{"formula": "Al2BP3", "sg": "P3m1", "xc": "LDA", "volume [Å³/atom]": 17.1}
{"formula": "carbon", "sg": "Fd-3m", "xc": "PBEsol", "volume [Å³/atom]": 5.6, "measured": "volume 5.67 Å³/atom (diffraction)"}
{"formula": "HfSnTe4", "sg": "I-4", "xc": "PET-OMAD-S (machine-learned potential)", "volume [Å³/atom]": 35.8}
{"formula": "Hf3BPb", "sg": "Pm-3m", "xc": "PBEsol", "volume [Å³/atom]": 19.1}
{"formula": "ZnCS3", "sg": "R-3c", "xc": "MACE-MPA-0+D3(BJ) (machine-learned potential)", "volume [Å³/atom]": 16.9}
{"formula": "Rb2AgBiCl6", "sg": "Fm-3m", "xc": "r2SCAN", "volume [Å³/atom]": 30.9}
{"formula": "rock-salt rubidium chloride", "sg": "Fm-3m", "xc": "PET-OMAD-S (machine-learned potential)", "volume [Å³/atom]": 35.0, "measured": "volume 35.63 Å³/atom (diffraction)"}
{"formula": "Au2CuIn", "sg": "P3m1", "xc": "r2SCAN", "volume [Å³/atom]": 17.5}
{"formula": "LaRu2Si2", "sg": "Fmmm", "xc": "PBEsol", "volume [Å³/atom]": 17.3}
{"formula": "hexagonal close-packed zinc metal", "case": "biaxially strained by -2.4% in the (0001) plane", "xc": "r2SCAN", "volume [Å³/atom]": 14.9, "measured": "unstrained Zn (P63/mmc): volume 15.21 Å³/atom (diffraction)"}
{"formula": "Rb", "sg": "Im-3m", "xc": "PBE+SOC", "volume [Å³/atom]": 73.9, "measured": "volume 88.14 Å³/atom (77 K, diffraction)"}
{"formula": "antifluorite diberyllium carbide", "case": "biaxially strained by +1.6% in the (001) plane", "xc": "PBE", "volume [Å³/atom]": 7.1, "measured": "unstrained Be2C (Fm-3m): volume 6.77 Å³/atom (diffraction)"}